orthorhombic SnSiO₄ [Cmmm, no. 65], under -1.5% of biaxial strain in the (010) plane ({110} on the underlying tetragonal axes) | r²SCAN | theoretical max. energy gap near EF: 3.247 eV | theoretical occupied-unoccupied gap: 3.247 eV
rhombohedral MgSiTe₃ [R3m, no. 160] | r²SCAN | density of states within about 0.2 eV of the Fermi energy: 0.438 states/eV per atom
orthorhombic TiTaGe₂Si₂ [F222, no. 22] | LAK | density of states within about 0.4 eV of the Fermi energy: 0.278 states/eV per atom
tetragonal Al₂PAs [P4̄m2, no. 115], neutral aluminum antisite on the phosphorus site, 32-atom cell | WC | theoretical max. energy gap near EF: 0.260 eV | theoretical occupied-unoccupied gap: 0.000 eV
orthorhombic manganese selenite (MnSeO₃) [Pnma, no. 62] | r²SCAN (remark: not the ground state) | largest on-site spin moment: 4.566 Bohr magnetons; vs expt.: ordered moment = 4.64 μB (perovskite, for Mn, 2.6 K, neutron powder diffraction)
trigonal InGaN₂(112̄0) surface [P3m1, no. 156], 10.1 Å film | HSE06@PBE | theoretical band gap Eg: 1.66 eV; vs expt.: In0.5Ga0.5N (alloy, wurtzite, P63mc): band gap = 1.75 eV (film, 295 K, optical absorption)
rhombohedral Ru₄GeSn₃ [R3, no. 146] | MACE-MPA-0 (machine-learned potential) | formation energy: -0.13 eV atom⁻¹
CoNiB2 [C2/m], (100) surface, 7.2 Å film | PBEsol | vacuum work function: 5.16 eV
NiCu2 [Immm] | PW91 (remark: doubtful) | density of states within about 0.2 eV of the Fermi energy: 0.556 states/eV per atom
monoclinic Mg₂SnGeO₆ [Cm, no. 8] | rigid-ion Morse (force field) | volume: 11.9 Å^3/atom
Hf5S6Se4 [P3m1], Bi substituting for Hf (site 4 of 5), 1 in 15 | vdW-DF-cx (remark: doubtful: it includes the strain energy of another functional's geometry) | substitution energy E_sub: 4.88 eV
2H-WSSe, nanosheet, 2 layers | HSE06@PBE (remark: doubtful) | E_vac − E_CBM: 4.37 eV
fluorite-type nickel disilicide(111) surface, 9.3 Å film | PBE (remark: doubtful: it includes the strain energy of another functional's geometry) | surface energy: 0.98 J m⁻²
monoclinic CsRbGa₂S₄(100) surface [C2, no. 5], 17.7 Å film | PBE | E_vac − E_CBM: 2.47 eV
BaNb3O6 [R3m] | vdW-DF-cx | density of states within about 0.4 eV of the Fermi energy: 0.398 states/eV per atom
monoclinic InGaSe₂ [Pm, no. 6] | PET-OMat-S+D3(BJ) (machine-learned potential) | B0: 30 GPa
Mg3HgSTe3 [P3m1], (11-20) surface, 11.1 Å film | PBEsol | surface energy: 0.25 J m⁻²
monoclinic Sb₄Se₃Te₃(010) surface [C2/m, no. 12], 6.2 Å film | rSCAN (remark: doubtful: it includes the strain energy of another functional's geometry) | surface energy: 0.42 J m⁻²
hexagonal silica (SiO₂) [P6₃22, no. 182], neutral lithium at an interstitial site, 36-atom cell | PBE | theoretical max. energy gap near EF: 5.122 eV | theoretical occupied-unoccupied gap: 0.000 eV; vs expt.: undoped SiO2 (phase not stated): band gap = 9.0 eV (300 K)
hexagonal boron nitride (BN) [P6̄m2, no. 187], nanosheet, 4 layers | PBEsol | theoretical minimum direct band gap: 4.323 eV; vs expt.: BN (hexagonal layered, P63/mmc): smallest direct gap = 6.36 eV (film, 300 K, photocurrent excitation spectroscopy)
tetragonal KAg₂SbTe₄(100) surface [I4̄2m, no. 121], 7.3 Å film | RPBE | E_vac − E_CBM: 3.50 eV
InGaNAs, (11-20) film, about 7 Å thick (on the ordered crystal's own axes), with Sb for the outermost As | PBE | IP: 4.45 eV
L12 Ni3Pt [Pm-3m], neutral Ni vacancy, 32-atom cell | PBE | avg. 1NN radial relaxation around the defect (+ outward, − inward): -0.020 Å | maximum atomic displacement in the host lattice: 0.039 Å
rock salt rubidium hydride [Fm3̄m, no. 225] | HSE06@PBE | theoretical band gap Eg: 3.82 eV; vs expt.: optical gap = 4.91 eV (at an unstated temperature, by optical transmission)